DFT results

compound, symmetry, case, functional, result, expt.
monoclinic BaCrFSe2, No. 11, -, r²SCAN, "rms displacement at 298 K (Se, a) 0.113 Å; rms displacement at 298 K (Se, b) 0.087 Å; rms displacement at 298 K (Se, c) 0.089 Å; rms displacement at 298 K (F, a) 0.104 Å; rms displacement at 298 K (F, b) 0.116 Å; rms displacement at 298 K (F, c) 0.167 Å", -
monticellite (CaMgO4Si), -, -, r²SCAN, mean phonon frequency (Ca) 236 cm-1; mean phonon frequency (Mg) 313 cm-1; mean phonon frequency (Si) 591 cm-1; mean phonon frequency (O) 486 cm-1, -
monoclinic BaN3Ni, No. 12, -, r²SCAN, mean longitudinal polar phonon 31 meV, -
orthorhombic F8LiNaY2, No. 63, mobile electrons, HSE06 with spin–orbit coupling, Seebeck coefficient at 600 K (doping 1e+18 per cm³) -524 μV/K; Seebeck coefficient at 600 K (doping 1e+19 per cm³) -328 μV/K; Seebeck coefficient at 600 K (doping 1e+20 per cm³) -149 μV/K; Seebeck coefficient at 600 K (doping 1e+21 per cm³) -33 μV/K, -
hexagonal InTe, No. 187, at a temperature of 600 K, r²SCAN+rVV10, lattice thermal conductivity within one 100 nm grain (a) 2.0 W/(m K); lattice thermal conductivity within one 100 nm grain (b) 2.0 W/(m K); lattice thermal conductivity within one 100 nm grain (c) 0.36 W/(m K), -
beta-GaSe, -, at a temperature of 600 K, r²SCAN+rVV10, frequency below which heat is carried (50%) 49 cm-1; frequency below which heat is carried (90%) 101 cm-1, -
hexagonal GaO3Sc, No. 194, -, r²SCAN, volume 11.0 Å³ per atom, -
chalcopyrite AgGaS2, I-42d, -, r²SCAN, static permittivity 9.0, static permittivity = 8.41 (average over crystal directions)